formula, symmetry, system, theory, remark, formation energy [eV per atom], experiment
Al₂Mo₃Ti₃C₄, P3̄m1, -, DFT (PBE), -, -0.6, -
Sc₂O₂Se, I4/mmm, -, WC, doubtful: it includes the strain energy of another functional's geometry, -3.1, -
Si₅GeP₈, Pm, -, DFT (PBEsol), doubtful: it includes the strain energy of another functional's geometry, 0.0, -
HfFe6Ge6-type Sn₆Mn₆Lu, -, spins ferromagnetic, DFT (r2SCAN), doubtful: it includes the strain energy of another functional's geometry, -0.2, -
Al₄NiPt₂Co, I4mm, -, SevenNet-l3i5 (machine-learned potential), -, -0.8, -
InScSe₂Te, R3m, -, PBE+D3(BJ), -, -0.9, -
NbHfSe₄, P4̄m2, -, DFT (PBEsol), -, -0.7, -
fresnoite-type V₃K₂O₈, -, -, PBE+U, -, -2.5, -
Co₃HfP₂, P6/mmm, -, DFT (r2SCAN), doubtful, -0.6, -
NbTaO₅, I4mm, -, PW91, -, -2.8, -
BiLiK₂Cl₆, P4/mmm, -, PET-OMat-S (machine-learned potential), -, -1.7, -
Al₅InP₃As₃, Cm, -, DFT (PBE), -, -0.5, -
TiZrBa₂O₆, P4/mmm, -, DFT (PBEsol), -, -3.3, -
HgZnS₂, P4̄m2, -, PBE+D4, -, -0.6, -
MoWSe₂Te₂, P3m1, -, r2SCAN+rVV10, doubtful: it includes the strain energy of another functional's geometry, -0.4, -
GePbCSn, P3m1, -, DFT (PBEsol), -, 0.8, -
VWSiN, Pmm2, -, DFT (LDA), doubtful, -0.5, -
SiO2, C2, -, DFT (PBE), -, -2.8, "SiO2 (alpha quartz, P3121): formation enthalpy = -3.1471 eV/atom"
Ca2HfO4, Pbam, -, DFT (PBE), -, -3.3, -
TiHfSiGeO₈, Imm2, -, DFT (r2SCAN), doubtful: it includes the strain energy of another functional's geometry, -2.9, -
YScAl2N4, P2/m, -, DFT (LDA), -, -1.7, -
Ga2PSb, P-4m2, P-4m2 order with 50% unlike pairs, WC, doubtful: it includes the strain energy of another functional's geometry, -0.2, -
Heusler Co₂MnGe, -, -, DFT (PBEsol), -, -0.3, "formation enthalpy = -126.4 kJ/mol (powder, 298 K, high-temperature direct synthesis calorimetry)"
ferroelectric TaLiO₃, R3c, started as Cc, MACE-MPA-0 (machine-learned potential), -, -2.9, "formation enthalpy = -1416 kJ/mol (rhombohedral, powder, 298 K, oxide melt solution calorimetry with thermochemical cycle)"